Experimentally, Be3Al2Si6O18 (P6/mcc) has a bulk modulus of 170 GPa (beryl, single crystal, isothermal, single-crystal XRD compression). With r2SCAN0, we obtain for Be₃Al₂Si₆O₁₈ beryl a K0 of 196 GPa.
Experiment gives Zr (P63/mmc) a bulk modulus of 89.8 GPa. With MS2, we obtain for alpha-Zr (P63/mmc) a K0 of 97 GPa.
As measured, RbBr (Fm-3m) has a bulk modulus of 13.23 GPa (rocksalt, 298 K, isothermal, from compiled elastic constants). Calculations on B1 rubidium bromide with LAK yield a K0 of 17 GPa.
In experiments on CuCrO2 (R-3m), the bulk modulus is 156.7 GPa (powder, high-pressure X-ray diffraction). With r2SCAN, we obtain for CuCrO2 (R-3m) a K0 of 173 GPa.